Simulation summary

formula & space group & lab value & functional & atomic volume [Å³ per atom] \\
\hline
Ba2ZnBr2Cl4 & P21, no. 4 & - & r2SCAN+rVV10 & 28.4 \\
CsRb2BiV2O8 & P-3m1 & - & DFT-r2SCAN & 18.4 \\
AlHF2 & P1, no. 1 & - & DFT-r2SCAN & 10.2 \\
NaSrAlTeO6 & F-43m & - & DFT-r2SCAN & 11.1 \\
HoPdIn & P-62m, no. 189 & - & DFT-r2SCAN & 21.4 \\
CdSO4 & I41/amd & CdSO4 (Pmn21): volume 12.12 Å³/atom (diffraction) & DFT-r2SCAN & 12.1 \\
TlMgCl3 & R-3, no. 148 & - & r2SCAN+rVV10 & 27.1 \\
ordered Ge0.6Si0.4Te & Cm, no. 8 & - & r2SCAN+D4 & 27.2 \\
RhCu6Au & Cmcm & - & DFT-r2SCAN & 12.6 \\
Ni2Ga2Ge & P-3m1 & - & DFT-r2SCAN & 13.7 \\
TlTeF5 & P21/m, no. 11 & TlTeF5 (Pnma): volume 17.93 Å³/atom (diffraction) & DFT-r2SCAN & 17.9 \\
NdIr3B2 & P6/mmm, no. 191 & - & DFT-r2SCAN & 13.7 \\
RaCu2S2 & C2/m, no. 12 & - & DFT-r2SCAN & 21.3 \\
BiSCl & P21/m, no. 11 & BiSCl (Pnma): volume 25.33 Å³/atom (diffraction) & r2SCAN+rVV10 & 26.5 \\
LiIrGa2 & Fm-3m, no. 225 & volume 13.53 Å³/atom (diffraction) & DFT-PBE & 14.1 \\
ReAlSi & Cmcm, no. 63 & - & DFT-r2SCAN & 13.4 \\
GdIBrCl & P-1, no. 2 & - & r2SCAN+D4 & 38.0 \\
RaCuN & Cmcm, no. 63 & - & r2SCAN+rVV10 & 22.6 \\
CaCeBi2O6 & P-1, no. 2 & - & DFT-r2SCAN & 15.9 \\
ZnO & P4/nmm, no. 129 & ZnO (P63mc): volume 11.90 Å³/atom (298 K, diffraction) & r2SCAN+rVV10 & 11.0 \\
Ca2ScPt5B2 & P4/mbm & - & DFT-r2SCAN & 15.8 \\
TlSnI3 & Pnma, no. 62 & - & r2SCAN+rVV10 & 39.0 \\
LiYPtSn & F-43m, no. 216 & - & DFT-PBEsol & 18.4 \\
Zn2BeTe3 & Imm2 & - & DFT-HSE06 & 26.6 \\
ZnTe & F-43m, no. 216 & volume 28.22 Å³/atom (diffraction) & r2SCAN+rVV10 & 28.1 \\
ThNi2 & P6/mmm, no. 191 & volume 17.50 Å³/atom (diffraction) & r2SCAN+rVV10 & 17.9 \\
Na3AlS3 & P21/c & - & r2SCAN+rVV10 & 21.7 \\
LuAgPb & P-62m, no. 189 & - & DFT-r2SCAN & 23.6 \\
CsCuNiSe2 & I-4m2, no. 119 & - & DFT-PBE & 24.3 \\
SrBr2·2H2O & C2/c, no. 15 & - & r2SCAN+rVV10 & 14.5 \\
Be3Te2Cl2 & I-42d, no. 122 & - & r2SCAN+rVV10 & 22.6 \\
PtSiS & P213 & - & DFT-r2SCAN & 16.3 \\